Computed values

## CsNa2As (Fm-3m)
HSE06 results
calculated band-gap energy: 1.22 eV

## BaSeO3 (P21/m, No. 11)
DD-r2SCANH with spin-orbit coupling results
calculated band-gap energy: 6.90 eV

## Rb2TlLuBr6 (Fm-3m, No. 225)
HSE06 results
calculated band-gap energy: 4.36 eV

## Rb3KS2 (P42/mcm, No. 132)
r2SCAN+rVV10 results
calculated band-gap energy: 2.30 eV

## Ir9In5B4 (P-62m)
PBE results
calculated band-gap energy: 0.00 eV

## Ba2LaSbO6 (R-3)
HSE06 results
calculated band-gap energy: 5.86 eV

## NaAgO2 (Cmcm)
r2SCAN results
calculated band-gap energy: 0.87 eV

## Ba3Rh(CN)3 (P63/m, No. 176)
HSE06 results
calculated band-gap energy: 0.96 eV

## CaMn3O6 (R3, No. 146)
r2SCAN+U results
calculated band-gap energy: 1.10 eV

## GaNbO4 (Pnc2, No. 30)
DD-r2SCANH with spin-orbit coupling results
calculated band-gap energy: 5.27 eV

## chalcopyrite LiAlTe2
r2SCANh results
calculated band-gap energy: 3.25 eV

## Rb6K3Rh2O9 (P-1, No. 2)
r2SCAN results
calculated band-gap energy: 0.79 eV

## trigonal Y2O2S
HSE06 results
calculated band-gap energy: 4.14 eV
experiment: band gap = 4.6 eV

## BaGd2P2 (I4/mmm)
r2SCAN results
calculated band-gap energy: 0.00 eV

## Hg2AsCl2 (C2/m, No. 12)
HSE06 results
calculated band-gap energy: 2.26 eV

## rock salt BaO (Fm-3m, No. 225)
DD-r2SCANH with spin-orbit coupling results
calculated band-gap energy: 4.24 eV
experiment: band gap = 4.2 eV (single crystal)

## Li2ZnO2 (P-4m2, No. 115)
r2SCAN results
calculated band-gap energy: 3.27 eV

## SrIF (P4/nmm)
DD-r2SCANH with spin-orbit coupling results
calculated band-gap energy: 6.62 eV

## TiCrAlC (P-6m2)
r2SCAN results
calculated band-gap energy: 0.00 eV

## Ra2BaBr6 (P-62m)
r2SCAN+rVV10 results
calculated band-gap energy: 4.32 eV

## Na4Ba3S5 (R-3m, No. 166)
r2SCAN+rVV10 results
calculated band-gap energy: 2.87 eV

## Au3In(CN)6 (P-31m, No. 162)
r2SCANh results
calculated band-gap energy: 3.04 eV

## Li3SiBO5 (P1, No. 1)
HSE06 results
calculated band-gap energy: 7.64 eV

## CrIr3ZnGa (P4/nmm, No. 129)
r2SCAN results
calculated band-gap energy: 0.00 eV

## chalcopyrite LiGaTe2
DD-r2SCANH with spin-orbit coupling results
calculated band-gap energy: 2.56 eV
experiment: band gap = 2.31 eV (chalcopyrite)

## BaCdGa4O8 (Imm2, No. 44)
HSE06 results
calculated band-gap energy: 4.03 eV

## YSeF (Cmcm, No. 63)
r2SCANh results
calculated band-gap energy: 3.43 eV

## LiCr2VO6 (R3, No. 146)
r2SCAN results
calculated band-gap energy: 1.22 eV

## Na2CaZrF8 (I-4, No. 82)
PBE0 results
calculated band-gap energy: 9.33 eV

## Cs2V4O9 (I-42d, No. 122)
r2SCAN+U results
calculated band-gap energy: 2.21 eV

## Li3Fe3Te2O12 (P1, No. 1)
r2SCAN results
calculated band-gap energy: 1.43 eV

## SrBeH4 (I41/amd, No. 141)
r2SCAN results
calculated band-gap energy: 3.02 eV